Computed values

orthorhombic zinc silicon nitride, Rh on the Zn site, substituted fraction x = 1/8 | DFT (r2SCAN) | substitution energy: 3.51 eV
SrCaSi in F-43m, cubic, neutral missing Si atom, 24 atoms per supercell | DFT (r2SCAN) | mean outward shift of the defect site's first shell of neighbours: 0.178 Å | largest shift of a host atom: 0.517 Å
YGaF6(001) slab in Fm-3m, cubic, 8.1 Å thin film | BLYP (remark: doubtful: it includes the strain energy of another functional's geometry) | surface energy: 0.59 J/m2
K2AgVCl6 in P-3m1, trigonal, neutral missing Cl atom, 30 atoms per supercell | DFT (r2SCAN) | net spin moment of the cell: 7 μB
zinc oxide(110) slab in I4/m, tetragonal, 11.6 Å thin film | vdW-DF2 | electron affinity: 4.92 eV; vs measured: ZnO (P63mc): electron affinity 4.2 eV
Si3C(001) slab in Cmcm, orthorhombic, 8.3 Å thin film | Tersoff (force field) | surface energy: 1.33 J/m2
CsInBr3 in Fm-3m, cubic | DFT (r2SCAN) | volume: 38.3 Å³/atom
Ti3Ni4Ge2Si2 in C2/m, neutral H interstitial, 33-atom cell, from the pure elements | TM (remark: doubtful: it includes the strain energy of another functional's geometry) | formation energy: 0.68 eV
PuOsB4(010) slab in Cmmm, orthorhombic, 4.7 Å thin film | DFT-LDA (remark: not the ground state) | surface energy: 3.18 J/m2
TiPt2Zn2(001) slab in C2/m, monoclinic, 4.4 Å thin film | PBEsol+DMFT | largest lasting moment of a d shell in the paramagnet: 0.240 μB | largest instantaneous moment of a d shell: 1.582 μB | mass enhancement of the quasiparticles: 1.143
Ni2AgIn2, (0001) film, about 10 Å thick (on the ordered crystal's own axes) | DFT (r2SCAN) | density of states within about 0.2 eV of the Fermi level: 0.560 states/eV per atom
Ni2AuSn4 in R-3m, rhombohedral, Li on the Au site, substituted fraction x = 1/4 | DFT (PBEsol) | substitution energy: 0.12 eV
Mg2NiIn8 in P4/mmm | hybrid DFT (HSE06) | density of states within about 0.4 eV of the Fermi level: 0.350 states/eV per atom
In2Ga3As2Sb3(010) slab in Imm2, orthorhombic, 8.6 Å thin film | vdW-DF-cx | electron affinity: 3.99 eV
Pb2Sn4S3Se3 in P2/m, monoclinic | PET-OMat-S (machine-learned potential) | formation energy: -0.47 eV/atom
GaAl4As2Sb3 in P1, triclinic | DFT (PBEsol) | theoretical widest gap near the Fermi level: 0.705 eV | theoretical gap between filled and empty levels: 0.705 eV
ZrSnS3Se in P3m1, trigonal, Sb on the Sn site (site 1 of 2), substituted fraction x = 1/6 | rev-vdW-DF2 | substitution energy: 0.90 eV
Ti2MoNi in Fm-3m, cubic | DFT (r2SCAN) | theoretical band gap: 0.00 eV
HfZrCSi(110) slab in P4/mmm, tetragonal, 5.0 Å thin film | DFT (PBEsol) | surface energy: 1.16 J/m2
La3P2(11-20) slab in R-3m, rhombohedral, 6.2 Å thin film | hybrid DFT (HSE06) | density of states within about 0.2 eV of the Fermi level: 0.774 states/eV per atom
Ga7Te10 in R32, Ag substituting for Ga (site 1 of 3), 1 in 14 | AK13 | theoretical widest gap near the Fermi level: 0.984 eV | theoretical gap between filled and empty levels: 0.000 eV
ZrTi3Pt4Si4 in Pm, monoclinic, Ta on the Ti site (site 1 of 3), substituted fraction x = 1/6 | SevenNet-l3i5 (machine-learned potential) | substitution energy: 0.82 eV
scheelite zirconium germanate, Co on the Zr site, 10% Co substitution | hybrid DFT (HSE06) | theoretical widest gap near the Fermi level: 3.122 eV | theoretical gap between filled and empty levels: 1.825 eV | net spin moment of the cell: 5 μB | largest spin moment on one atom: 3.365 μB
foordite tin niobate, Zr on the Nb site, 12.5% Zr substitution | DFT (r2SCAN) | theoretical widest gap near the Fermi level: 1.684 eV | theoretical gap between filled and empty levels: 0.000 eV; vs measured: undoped SnNb2O6 (C2/c): band gap 2.4 eV